{"compound": "yttrium vanadium oxide YV₃O₉", "space_group": "P2₁/m", "system": "(111)-oriented surface", "method": "r2SCAN", "ionization potential [eV]": 8.1}
{"compound": "Be5Te3Se2", "space_group": "I-4m2", "method": "r2SCAN+rVV10", "lattice thermal conductivity in its best direction at 300 K by the Boltzmann equation in r2SCAN [W/(m K)]": 44.35}
{"compound": "Cd₃Se₂S", "space_group": "Cc", "method": "r2SCAN", "lattice thermal conductivity along c at 300 K by the Boltzmann equation in r2SCAN [W/(m K)]": 6.96}
{"compound": "indium gallium antimonide InGa₃Sb₄", "space_group": "P4̄3m", "method": "Meep, on r2SCAN+rVV10 with the gap of HSE06", "wire-grid extinction ratio at 365 nm [dB]": 37.9, "wire-grid transmittance at 365 nm [%]": 59}
{"compound": "thortveitite (Sc2Si2O7)", "space_group": "C2/m", "method": "Boltzmann equation in r2SCAN", "share of the lattice thermal conductivity that is tunnelling between modes at 300 K by the Boltzmann equation in r2SCAN [%]": 4.23, "ratio of the best direction's lattice thermal conductivity to the worst's at 300 K by the Boltzmann equation in r2SCAN": 1.24, "lattice thermal conductivity in its worst direction at 300 K by the Boltzmann equation in r2SCAN [W/(m K)]": 8.82, "mean width of the phonons, as a share of their frequency, at 300 K by the Boltzmann equation in r2SCAN [%]": 1.73, "mean lattice thermal conductivity at 300 K by the Boltzmann equation in r2SCAN [W/(m K)]": 9.78, "mean lattice thermal conductivity in r2SCAN at 300 K in grains of 20 nm [W/(m K)]": 4.28, "experimental value": "thermal conductivity 9.3 W/(m K) (polycrystal, 295 K, steady-state thermoreflectance)"}
{"compound": "barium copper scandium sulfide BaCuScS₃", "space_group": "Cmcm", "method": "Boltzmann equation in r2SCAN", "share of the lattice thermal conductivity that is tunnelling between modes in r2SCAN at 300 K [%]": 5.78, "ratio of the best direction's lattice thermal conductivity to the worst's at 300 K by the Boltzmann equation in r2SCAN": 1.82, "lattice thermal conductivity in its worst direction at 300 K by the Boltzmann equation in r2SCAN [W/(m K)]": 2.37, "mean width of the phonons, as a share of their frequency, in r2SCAN at 300 K [%]": 2.2, "mean lattice thermal conductivity at 300 K by the Boltzmann equation in r2SCAN [W/(m K)]": 3.16}
{"compound": "intermetallic ZrRh", "space_group": "Pnma", "method": "r2SCAN", "shear modulus [GPa]": 50, "Young's modulus [GPa]": 137}
{"compound": "fcc Rh", "method": "phonons alone in r2SCAN, at 300 K", "mean free path of electrons at 300 K in r2SCAN, with any correction for spin-orbit coupling [nm]": 7.7, "phonon-limited resistivity at 300 K in r2SCAN, with any correction for spin-orbit coupling [μΩ cm]": 4.58}
{"compound": "intermetallic SrCaMg", "space_group": "P4/nmm", "method": "phonons alone in r2SCAN, at 300 K", "mean free path of electrons at 300 K in r2SCAN, with any correction for spin-orbit coupling [nm]": 9.9, "phonon-limited resistivity at 300 K in r2SCAN, with any correction for spin-orbit coupling [μΩ cm]": 17.76}
{"compound": "beta-GaTe", "method": "r2SCAN+rVV10", "lattice thermal conductivity in its best direction at 300 K by the Boltzmann equation in r2SCAN [W/(m K)]": 17.92}
{"compound": "bismuth scandium oxide BiScO₄", "space_group": "P2/c", "system": "treated as non-magnetic", "method": "HSE06", "volume [Å³ per atom]": 12}
{"compound": "platinum cadmium silicide Pt₇CdSi₂", "space_group": "I4/mmm", "method": "anisotropic Eliashberg theory in r2SCAN", "superconducting temperature by anisotropic Eliashberg theory in r2SCAN [K]": 0.0}
{"compound": "lithium cadmium gallium sulfide LiCdGaS₃", "space_group": "Cm", "method": "HSE06", "energy of formation [eV per atom]": -1.0}
{"compound": "tin telluride SnTe₅", "space_group": "C2", "method": "r2SCAN+rVV10", "bulk modulus [GPa]": 39}
{"compound": "Tl2TeS3", "space_group": "Pnma", "method": "HSE06", "calculated band gap [eV]": 1.9, "experimental value": "smallest direct gap 1.61 eV (UV/Vis/NIR absorption)"}
{"compound": "BiTe", "space_group": "Fm-3m", "method": "r2SCAN+rVV10", "volume [Å³ per atom]": 33, "experimental value": "volume 33.85 Å³/atom (diffraction)"}